Calculated properties

1. TaW<sub>3</sub>S<sub>2</sub>Se<sub>6</sub> (Pm, No. 6), neutral selenium-site vacancy (site 3 of 6), calculated in a cell of 24 atoms: r²SCAN+rVV10 mean outward shift of the defect site's first shell of neighbours -0.193 Å, largest shift of a host atom 0.247 Å
2. HfNi7Mn8 (I4/mmm), close pair: PBEsol density of states within about 0.4 eV of the Fermi level 0.867 states/eV per atom, spin polarisation near the Fermi level -37.62 %, net spin moment of the cell 61.39 μB, largest spin moment on one atom 3.347 μB, interaction energy of the pair (negative for attraction) -0.015 eV
3. Ag<sub>3</sub>La<sub>2</sub>GaO<sub>6</sub> (C2/m, No. 12): r2SCAN formation energy -1.96 eV/atom
4. Ti<sub>5</sub>CrN<sub>6</sub> (C2/m, No. 12), (010)-oriented surface, film thickness 13.3 Å: r2SCAN (remark: not the ground state) surface energy 2.90 J/m2
5. Ba<sub>8</sub>Pt<sub>3</sub>S (R-3m, No. 166): HSE06 bulk modulus 15 GPa
6. KZnSb (P-6m2), (11-20) surface, 4.5 Å film: HSE06 calculated band gap 1.47 eV
7. CuI<sub>2</sub>Cl (P2<sub>1</sub>/m, No. 11): LDA formation energy -0.72 eV/atom
8. BZO (R-3c, No. 167): HISS calculated smallest direct gap 5.550 eV; vs measured: BaZrO3 (cubic perovskite, Pm-3m): smallest direct gap = 4.86 eV (UV-visible transmittance)